Calculated properties

[TPSS] HfTiO4 (space group P-4m2, tetragonal) (remark: doubtful): harmonic mean of the directional hole effective masses = 1.212 m_e
[DFT (r2SCAN)] CaPb5SnGeO2 (space group Amm2, orthorhombic): V/N = 24.9 Å^3/atom
[PW91+SOC] TaP (space group P-6m2, hexagonal), keeping the MoP lattice: calculated electronic band gap = 0.00 eV [experiment: unstrained TaP (I41md): band gap 0 eV (metallic, no gap)]
[HSE06@PBE] HfGeZr2O8 (space group P1), -0.75% uniaxial strain along [100]: calculated electronic band gap = 5.86 eV